Calculated properties

* Sn₂PtSe₆ (C2/m, No. 12), ultrathin sheet, 1 layer: HSE06 calculated smallest direct gap 1.865 eV
* LuInO₃ (Pnma, No. 62): HISS+SOC calculated smallest direct gap 5.024 eV
* CsRbAuCl (R3m, No. 160): HSE06 calculated smallest direct gap 3.635 eV, hole mass (harmonic mean over directions) 2.726 m_e
* Sr₂Cu₂ZnO₂Se₂ (I4/mmm, No. 139), (100)-oriented surface, 4.0 Å film: HSE06 calculated smallest direct gap 1.071 eV [measured: bulk Sr2Cu2ZnO2Se2 (I4/mmm): band gap = 2.16 eV (powder, diffuse reflectance)]
* Hf₂Zr₂SnS₁₀ (C2/m, No. 12): HSE06+D3(BJ) calculated smallest direct gap 1.994 eV, hole mass (harmonic mean over directions) 0.812 m_e
* LaSeCl (Pnma, No. 62): r²SCAN+SOC calculated smallest direct gap 1.611 eV
* CaYCuTe₃ (P2₁/m, No. 11), (010)-oriented surface, 4.2 Å film: HSE12s calculated smallest direct gap 2.312 eV
* Hf3S5Te (P31m), sheet, 2 layers: r²SCAN calculated smallest direct gap 1.643 eV
* In₂Ga₃AsSb₄ (R3m, No. 160), (112̄0)-oriented surface, 8.8 Å film: SOGGA calculated smallest direct gap 0.864 eV
* Ga₃AlBAs₅ (Imm2, No. 44), (100)-oriented surface, 7.7 Å film: sX-LDA calculated smallest direct gap 1.115 eV
* α-V2O5 (Pmmn), (100) surface, 7.1 Å film: GGA-PBEsol calculated smallest direct gap 2.095 eV [measured: bulk V2O5 (Pmmn): smallest direct gap = 2.3 eV (powder, diffuse reflectance)]
* CaBiBS₄ (C2/m, No. 12), ultrathin sheet, 1 layer: HSE06+D3 calculated smallest direct gap 3.497 eV
* YBO2Se (Cmc21), (100) surface, 5.6 Å film: HSE06 calculated smallest direct gap 3.921 eV
* In₃Al₂P₃Sb₂ (R3m, No. 160), (112̄0)-oriented surface, 8.4 Å film: AM05 calculated smallest direct gap 1.384 eV
* MgAg₂TiS₄ (I4̄, No. 82), (100)-oriented surface, 14.1 Å film: GGA-PBEsol calculated smallest direct gap 1.065 eV
* BiAsSe (Pnma, No. 62), (110)-oriented surface, 5.2 Å film: HSE06 calculated smallest direct gap 1.600 eV
* RbScS₂, (112̄0) slab, about 10 Å thick, with K for the outermost Rb: GGA-PBEsol calculated smallest direct gap 1.563 eV
* Na₃Sr₂CaSb₂Bi (Amm2, No. 38), (010)-oriented surface, 13.9 Å film: GGA-PBEsol calculated smallest direct gap 0.372 eV
* Sr₂ZnO₃ (C2/c, No. 15): HSE06 calculated smallest direct gap 4.175 eV
* LaBr₃ (lanthanum bromide), (0001) slab, about 11 Å thick, with Cl for the outermost Br: GGA-PBEsol calculated smallest direct gap 3.002 eV
* NaLuO2 (R-3m): HSE12 calculated smallest direct gap 6.018 eV
* cryolite-type sodium hexafluoroscandate, (001)-oriented surface, 8.1 Å film: HSE06 calculated smallest direct gap 8.247 eV
* Y₂SSe₂ (Immm, No. 71), (010)-oriented surface, 8.4 Å film: HSE06 calculated smallest direct gap 2.305 eV
* CdSnS₂ (P6₃mc, No. 186), (112̄0)-oriented surface, 4.0 Å film: HSE06 calculated smallest direct gap 2.664 eV